Computed values

We ran LDA on Ag₃Cu₃Sn₂ [Pmm2] and found that its V/N is 16 Å^3/atom.

When Cs₂Pb₂Br₃I₃ [Cmmm] (+0.75% (010) biaxial strain) is calculated with PBEsol, the V/N is 45 Å^3/atom.

We ran PBE on Ag₂InGaTe₄ [Ama2] and found that its V/N is 34 Å^3/atom.

We ran PBEsol on B₃AlP₂Sb₂ [Amm2] and found that its V/N is 17 Å^3/atom.

We ran PBE on LaSc2N3 [P-3m1] and found that its V/N is 14 Å^3/atom.

We ran PET-OMat-S (machine-learned potential) on ordered In₀.₃₇₅Ga₀.₆₂₅P [Pm] and found that its V/N is 23 Å^3/atom.

When Pb₃Ti₂SnO₉ [Pm] (+1.6% [010] uniaxial strain) is calculated with PBE, the V/N is 15 Å^3/atom.

We ran vdW-DF on ordered Hf₀.₅Zr₀.₅O₂ [P4̄m2] (under 9 GPa) and found that its V/N is 11 Å^3/atom.

When Li₂PbSi [P6₃/mmc] is calculated with PBEsol, the V/N is 22 Å^3/atom.

We ran PBE on Fe₂CoPt [Amm2] (+1.5% [001] uniaxial strain) and found that its V/N is 13 Å^3/atom.

When GaBAsSb [R3m] is calculated with LDA, the V/N is 19 Å^3/atom.

We ran PET-MAD-S 1.6+D3(BJ) (machine-learned potential) on GaBNP [P3m1] and found that its V/N is 12 Å^3/atom.

When TaS (tantalum monosulfide) [P6₃/mmc] is calculated with SCAN, the V/N is 15 Å^3/atom.

When ordered Mg₀.₅Cd₀.₅Te [P3m1] (under 8 GPa) is calculated with SevenNet-l3i5 (machine-learned potential), the V/N is 30 Å^3/atom.

We ran PET-OMat-S (machine-learned potential) on TaCu [P6₃/mmc] and found that its V/N is 16 Å^3/atom.

We ran PBE on Sr2RuNbO6 [P4/mmm] and found that its V/N is 13 Å^3/atom.

When FeCo₄Ni [P3m1] (+1% (0001) biaxial strain) is calculated with PBEsol, the V/N is 11 Å^3/atom.

When Zn3SSe2 [P-3m1] (at 3 GPa) is calculated with LDA, the V/N is 17 Å^3/atom.

We ran PBE on HfO₂ (hafnium oxide) [P4₂/nmc] (under 12 GPa) and found that its V/N is 11 Å^3/atom. As measured, HfO2 (P21/c) at ambient pressure has a volume of 11.53 Å³/atom (diffraction).

We ran LDA on AuCuO [Cmme] and found that its V/N is 14 Å^3/atom.

We ran PBEsol on PbSe₂O₅ (lead diselenite) [P2₁/c] and found that its V/N is 15 Å^3/atom. In experiments on it, the volume is 15.58 Å³/atom (295 K, diffraction).

When AgCuCl2 [P3m1] (at 4 GPa) is calculated with PBE+D4 (remark: doubtful: it relaxed to a cell whose proportions differ from the given one's by over 8%), the V/N is 20 Å^3/atom.

We ran PBEsol on dolomite-type MgCdC2O6 [R-3] and found that its V/N is 10 Å^3/atom. Experiment gives MgCdC2O6 (R-3) a volume of 10.30 Å³/atom (diffraction).

When Ba₂ZnWO₆ (barium zinc tungstate) [Fm3̄m] is calculated with PET-OMat-S (machine-learned potential), the V/N is 14 Å^3/atom. Experimentally, it has a volume of 13.37 Å³/atom (diffraction).